First-principles data

Within WC, SrTiO3 [R3m] is found to have an average electron effective mass of 0.61 m₀. As measured, SrTiO3 (Pm-3m) has an electron mass of 1.5 mₑ (a cyclotron mass, at a low temperature, by quantum oscillations, on electron-doped single crystals).

Within DFT-LDA, BiAlSe2Te [R3m, rhombohedral] is found to have an average electron effective mass of 0.21 m₀.

Mg5STe4 [R3m, rhombohedral] was studied in GGA-PBEsol, where its average electron effective mass equals 0.22 m₀.

Within GGA-PBEsol, Pb4ZnSe5 [I4/mmm, tetragonal] (in the unit cell of Pb4SnSe5) is found to have an average electron effective mass of 0.27 m₀.

NaLaTi2O6 [P4/mmm, tetragonal] was studied in GGA-PBE, where its average electron effective mass equals 0.59 m₀.

Li5F3Cl2 [R-3m, rhombohedral] (at a pressure of 3 GPa) was studied in r2SCAN meta-GGA, where its average electron effective mass equals 0.76 m₀.

Zr3Si5C8 [P3m1, trigonal] (+2% uniaxial strain parallel to [0001]) was studied in DFT-LDA, where its average electron effective mass equals 0.80 m₀.

Within r2SCAN+rVV10, CdSnS2 [R3m, rhombohedral] (-1.5% uniaxial strain parallel to [1-100]) is found to have an average electron effective mass of 0.36 m₀.